Calculations on Na2V2O3F2 (C2/m) with PBE+U yield a net moment of 0.00 μB/atom.
With GGA-PBE, we obtain for Sr<sub>2</sub>HfSnO<sub>6</sub> (P4/mbm) a lattice constant a of 5.777 Å, a lattice constant c of 8.289 Å, a density of 6.825 g/cm³ and a mean distance to the nearest neighbour of 2.186 Å.
With GGA-PBEsol, we obtain for CuPt-ordered InSb<sub>0.5</sub>As<sub>0.5</sub> (remark: doubtful) a density of states within about 0.2 eV of the Fermi level of 0.036 states/eV per atom.
As measured, SiO2 (P41212) has a = 4.982, c = 6.963 Å (338 K, diffraction) and a density of 2.26 g/cm³ (cristobalite, X-ray density, phase in fly ash sintered at 1200 C, X-ray diffraction). Calculations on alpha-cristobalite silicon(IV) oxide with GGA-PBEsol yield a lattice constant a of 5.031 Å, a lattice constant c of 7.015 Å, a density of 2.247 g/cm³ and a mean distance to the nearest neighbour of 1.619 Å.
With EAM (force field), we obtain for TiTaMo (Imma) (+1.8% shear strain between [100] and [001]) an energy relative to the unstrained cell of 1.486 meV/atom and a shear stress of 1.496 GPa.
With GGA-PBE, we obtain for Ru4Ge3Si (R3) a bulk modulus of 182 GPa.
Calculations on MgMnGeO<sub>5</sub> (C2/c) with PBE+U yield a lattice constant a of 6.368 Å, a lattice constant b of 8.597 Å, a lattice constant c of 7.051 Å and a β of the conventional cell of 114.5 °.
With GGA-PBEsol, we obtain for Na<sub>4</sub>TeO<sub>5</sub> (P-1) a mean electron mass of 0.43 m_e.
Calculations on TaNbP2 (Imm2) (+1.6% biaxial strain in the (001) plane, other dimensions held) with SevenNet-l3i5 (machine-learned potential) yield a lowest optical phonon at the zone centre (negative if imaginary) of 123.8 cm⁻¹.
In the lab, KNbO3 (Amm2) shows an electronic permittivity of 4.5 (single crystal, at 1060 nm, square of refractive index at 1.06 um) and a refractive index of 2.3. Calculations on KNbO3 (Amm2) with GGA-PBE yield a mean electronic relative permittivity of 5.493 and a long-wavelength refractive index (mean over directions) of 2.344.
Calculations on YNbCoAu (Amm2) (-1.5% uniaxial strain along [001]) with GGA-PBEsol yield a density of states within about 0.2 eV of the Fermi level of 0.544 states/eV per atom, a mean Fermi velocity of 3.354 10⁵ m/s, an energy relative to the unstrained cell of 0.730 meV/atom and a uniaxial stress, positive in tension of -0.743 GPa.
With GGA-PBE, we obtain for VNCl (Cmmm) (at 2 GPa) a longest distance from N to its first shell of neighbours of 1.965 Å and a change in volume of -1.661 %.
Calculations on K2As2SnS6 (P-3) (on the lattice of Tl2As2SnS6) with GGA-PBEsol (remark: without LO-TO splitting) yield a top optical phonon of 389 cm-1.
With SevenNet-l3i5 (machine-learned potential), we obtain for ordered Ni<sub>2</sub>Si<sub>0.25</sub>Ge<sub>0.75</sub> (P-6m2) a volume of 11.6 Å³/atom.
Calculations on AuCuSn<sub>2</sub> (C2/m) (-1% uniaxial strain along [001]) with GGA-PBE yield a lattice constant a of 22.63 Å, a lattice constant b of 4.309 Å, a lattice constant c of 5.290 Å, a density of 9.617 g/cm³, a mean distance to the nearest neighbour of 2.713 Å and a shortest distance from Au to its first shell of neighbours of 2.645 Å.
With SevenNet-0 (machine-learned potential), we obtain for ordered In<sub>0.5</sub>Al<sub>0.5</sub>Sb (P3m1) (+1.2% biaxial strain in the (0001) plane) (remark: without LO-TO splitting) a top optical phonon of 269 cm-1.
Calculations on PdAu (R-3m) (+1.5% biaxial strain in the (0001) plane) with SevenNet-l3i5 (machine-learned potential) yield a volume of 17.0 Å³/atom.
When H2 (solid, P63/mmc) is measured, the band gap is 15.0 eV (solid molecular hydrogen). With PBE0, we obtain for hydrogen (H) (P6<sub>3</sub>/mmc) a theoretical band gap of 10.90 eV.
Calculations on LaScAl2O6 (I-42m) with GGA-PBE yield a mean electron mass of 1.39 m_e.
With AM05, we obtain for Ni<sub>3</sub>O<sub>4</sub> (Fd-3m) (remark: doubtful) a net moment of 0.01 μB/atom.
Calculations on T1-phase sodium metaniobate (Cmcm) (-3% biaxial strain in the (001) plane) with GGA-PBEsol yield a longest distance from Nb to its first shell of neighbours of 1.995 Å and a strain normal to the (001) plane of 1.497 %.
Calculations on NaBiZr<sub>2</sub>O<sub>6</sub> (P4mm) with GGA-PBE yield a volume of 14.7 Å³/atom.
Calculations on HfSi<sub>2</sub>C<sub>3</sub> (P3m1) with GGA-PBEsol yield a volume of 12.7 Å³/atom.
With PET-OMat-S (machine-learned potential), we obtain for ordered Cd<sub>0.5</sub>Zn<sub>0.5</sub>O (R3m) (-1% biaxial strain in the (0001) plane) a volume of 14.4 Å³/atom.